Computed values

BaSrCuO2Se (I4/mmm, #139), under biaxial strain of +0.5% in the (001) plane by PET-MAD-S 1.6 (machine-learned potential) (remark: without LO-TO splitting) => ω_max(Γ) 439 cm-1
wurtzite aluminum nitride (P63mc, #186), -0.5% [0001] uniaxial strain by DFT-PBEsol (remark: without LO-TO splitting) => ω_max(Γ) 716 cm-1 [measured: AlN (F-43m): highest zone-centre phonon = 646 cm⁻¹ (film, infrared spectroscopic ellipsometry)]
CoGaSn (F-43m) by PET-OMAD-S (machine-learned potential) (remark: without LO-TO splitting) => ω_max(Γ) 210 cm-1
NbCu2 (I4/mmm, #139), at the lattice parameters of NbPt2 by HSEsol (remark: without LO-TO splitting) => ω_max(Γ) 194 cm-1
In3GaSe2S2 (R3m, #160), -1.5% [11-20] uniaxial strain by rVV10 (remark: without LO-TO splitting) => ω_max(Γ) 273 cm-1
tiemannite (mercury selenide), -1.5% [111] uniaxial strain, lateral dimensions fixed by DFT (LDA) (remark: without LO-TO splitting) => ω_max(Γ) 142 cm-1 [measured: unstrained HgSe (F-43m): highest zone-centre phonon = 133 cm⁻¹ (90 K, Raman scattering)]
Zr3S2Se4 (P-3m1, #164), under biaxial strain of +2% in the (0001) plane by r2SCAN+D3(BJ) (remark: without LO-TO splitting) => ω_max(Γ) 312 cm-1
Ni2AuGa (P4/mmm, #123), under biaxial strain of -1.2% in the (001) plane by PET-OMat-S (machine-learned potential) (remark: without LO-TO splitting) => ω_max(Γ) 233 cm-1
ZnCdAl2I8 (P1, #1) by HSE06+D3(BJ) (remark: without LO-TO splitting) => ω_max(Γ) 391 cm-1
AlGaSb2O8 (P2, #3), under biaxial strain of -1% in the (001) plane by DFT (r2SCAN) (remark: without LO-TO splitting) => ω_max(Γ) 809 cm-1
CrMo3Ru2 (R-3m), +2.4% biaxial strain in the (11-20) plane by DFT (r2SCAN) (remark: without LO-TO splitting) => ω_max(Γ) 367 cm-1
ordered Cd0.25Hg0.75Te (Amm2, #38) by PBEsol+D3 (remark: without LO-TO splitting) => ω_max(Γ) 164 cm-1
MgCdTeS (Pm, #6), sheared by +3.6% between the [001] and [010] axes by PET-MAD-S 1.6 (machine-learned potential) (remark: without LO-TO splitting) => ω_max(Γ) 334 cm-1
LaAuSe2 (C2/m, #12), under biaxial strain of -3% in the (001) plane by DFT-PBEsol (remark: without LO-TO splitting) => ω_max(Γ) 232 cm-1
Hf2ZrSe6 (R-3, #148) by r2SCAN+D3(BJ) (remark: without LO-TO splitting) => ω_max(Γ) 234 cm-1
Cs2Ga2As2O (C2/m), +4.5% shear strain between [100] and [010] by DFT (r2SCAN) (remark: without LO-TO splitting) => ω_max(Γ) 638 cm-1
La3Ni2Au (P4/mmm) by MACE-MPA-0 (machine-learned potential) (remark: without LO-TO splitting) => ω_max(Γ) 93 cm-1
NaBiSn2O6 (Imm2, #44) by MACE-MPA-0 (machine-learned potential) (remark: without LO-TO splitting) => ω_max(Γ) 657 cm-1
AuInSn2 (P4mm) by hybrid DFT (HSE06) (remark: doubtful: it relaxed to a cell whose proportions differ from the given one's by over 8%; without LO-TO splitting) => ω_max(Γ) 108 cm-1
CaTi2Pt3 (P4/mmm, #123) by DFT-PBEsol (remark: without LO-TO splitting) => ω_max(Γ) 252 cm-1
Mo3Ag (P2/m, #10) by EAM (force field) (remark: without LO-TO splitting) => ω_max(Γ) 256 cm-1
CaScZn4 (F-43m) by DFT-PBEsol (remark: without LO-TO splitting) => ω_max(Γ) 231 cm-1
Y2CoPdC (P4/mmm, #123) by DFT-PBEsol (remark: without LO-TO splitting) => ω_max(Γ) 861 cm-1
L12 TaIr3, P = 4 GPa by PET-MAD-S 1.6 (machine-learned potential) (remark: without LO-TO splitting) => ω_max(Γ) 177 cm-1